Computed values

ordered Hf0.5Ti0.5O2 [I-4m2], under an applied pressure of 10 GPa / GGA-PBE / theoretical band gap: 2.3 eV; vs expt.: Hf0.5Ti0.5O2 (orthorhombic, Pbcn): optical gap = 3.42 eV (film, annealed, indirect allowed transition, XPS Hf:Ti 0.38:0.62, optical absorption)
CaZnFe4O8 [R3m], -3% strain applied along the [1-100] axis / rigid-ion Morse (force field) / volume: 11 Å³ per atom
NbIrCoNi [Pmmm] / SevenNet-l3i5 (machine-learned potential) / formation energy: -0.3 eV per atom
Sc2AlN3 [C2/m] / GLLB-SC / electron effective mass: 0.37 electron masses
Zr2Ta3N5 [I4/mmm] / GGA-PBEsol / density of states within about 0.2 eV of the Fermi level: 0.357 states/eV per atom
PdPtSbNa [P3m1], same cell size and shape as PdPtSbBi / GGA-PBE / mean distance to the nearest neighbour: 2.760 Å / mean distance from the Na site to its 6 nearest neighbours: 2.870 Å
Cr2AlNbTe6 [R3] / HSE / theoretical band gap: 0.0 eV
Ge3C [P-4m2] / GGA-PBE (remark: without LO-TO splitting) / highest zone-center phonon: 540 cm⁻¹
HfVN2 [P4/mmm], ε = -3.6% along [100], all other strain components zero / GGA-PBE (remark: not the ground state; doubtful) / energy relative to the unstrained cell: 21.59 meV/atom
SiGe2C [P-4m2], +1% strain applied along the [100] axis / PET-MAD-S 1.6 (machine-learned potential) / lowest optical phonon at the zone centre (negative if imaginary): 143.4 cm⁻¹
zinc metagermanate (ZnGeO3) [C2/c], +3.6% strain applied along the [001] axis / HSE / theoretical smallest direct gap: 3.984 eV
delta-WN [P-6m2], +1.6% uniaxial strain along [1-100] / GGA-PBE / density of states within about 0.2 eV of the Fermi level: 0.523 states/eV per atom / mean Fermi velocity: 6.902 10⁵ m/s / energy relative to the unstrained cell: 4.049 meV/atom / uniaxial stress, positive in tension: 7.992 GPa
ScInN2 [R-3m] / PBE0 / theoretical smallest direct gap: 3.098 eV
1T-hafnium disulphide / HSEsol / theoretical smallest direct gap: 2.609 eV
HfVO4 [Pc], (010) in-plane biaxial strain of +1.5%, no out-of-plane cell relaxation / GGA-PBEsol / mean distance to the nearest neighbour: 1.911 Å / shortest distance from Hf to its first shell of neighbours: 2.043 Å / longest distance from Hf to its first shell of neighbours: 2.271 Å
rutile stannic oxide [P42/mnm] / GGA-PBEsol / hole mass (harmonic mean over directions): 1.441 m_e
SnGeBi2Te5 [R3m] / HSE (remark: doubtful: the gap is so narrow that the bands may be crossed or inverted) / theoretical smallest direct gap: 0.174 eV
trititanium pentaoxide (Ti3O5) [C2/m], -1% equibiaxial strain in (100) / GGA-PBEsol / volume: 11 Å³ per atom; vs expt.: unstrained Ti3O5 (C2/m): volume = 10.93 Å³/atom (diffraction)
ordered Mg0.25Cd0.375Hg0.375O [Pm] / SevenNet-l3i5 (machine-learned potential) (remark: without LO-TO splitting) / highest zone-center phonon: 505 cm⁻¹
ordered Sr0.5Ca0.5CoO2 [I4/mmm], +0.75% equibiaxial strain in (110) / GGA-PBE / theoretical band gap: 0.0 eV
CaPbTi2O6 [P4mm] / HSE / theoretical band gap: 2.7 eV
ordered CuIn0.5Ga0.5O2 [P-3m1], +1.6% equibiaxial strain in (10-10) / GGA-PBE / volume: 13 Å³ per atom
YVSe2Te2 [P-6m2], same cell size and shape as ScVSe2Te2 / PBE+D3(BJ) / magnetic moment: 0.2 μB per atom
RuAl3 [P42/mnm] / GGA-PBEsol / volume: 17 Å³ per atom